HISS predicts that SrMgAl4 (P6/mmm) (-2% uniaxial strain along [11-20]) has a theoretical energy band gap of 0.0 eV.
HSE06+D3 predicts that O (P42/mnm, tetragonal) (4.5 GPa) has a theoretical energy band gap of 2.9 eV.
HSE predicts that CaAg3Ga2 (Cmmm, orthorhombic) (-1% (001) biaxial strain) has a theoretical energy band gap of 0.0 eV.
HSE predicts that Ti2N2O (Cmc21, orthorhombic) has a theoretical energy band gap of 3.2 eV.
In the lab, BaTi2O5 (C2) shows a band gap of 3.4 eV (single crystal, optical absorption edge). HSE predicts that BaTi2O5 (Pmmn, orthorhombic) has a theoretical energy band gap of 4.9 eV.
HSE gives BaHfRuAs2 (I-4m2, tetragonal) a theoretical energy band gap of 0.0 eV.
GAM predicts that CsKS (P42/mmc) has a theoretical energy band gap of 1.5 eV.
SCAN predicts that Ga2Al2P3Sb (R3m, rhombohedral) has a theoretical energy band gap of 0.3 eV.
vdW-DF-C09 predicts that TaVPd2Al2 (P-4m2, tetragonal) (remark: doubtful: the gap is so narrow that the bands may be crossed or inverted) has a theoretical energy band gap of 0.1 eV.
optB86b-vdW predicts that Zr3Mg (Pmmm) (on the lattice of Zr3Zn) has a theoretical energy band gap of 0.0 eV.
HSE predicts that BeZn5S4Te2 (Cm, monoclinic) has a theoretical energy band gap of 1.9 eV.
WC predicts that LiHfPtTl (F-43m) has a theoretical energy band gap of 1.0 eV.
HISS+SOC predicts that SrIrAl4Si2 (P4/mmm) (on the lattice of CaIrAl4Si2) has a theoretical energy band gap of 0.0 eV.
r²SCAN predicts that Rh3Mg2In (P-3m1, trigonal) has a theoretical energy band gap of 0.0 eV.
r2SCAN+D3(BJ) predicts that BeZnSe2 (R-3m) has a theoretical energy band gap of 0.0 eV.
HSE12 gives rock salt SnAs a theoretical energy band gap of 0.0 eV.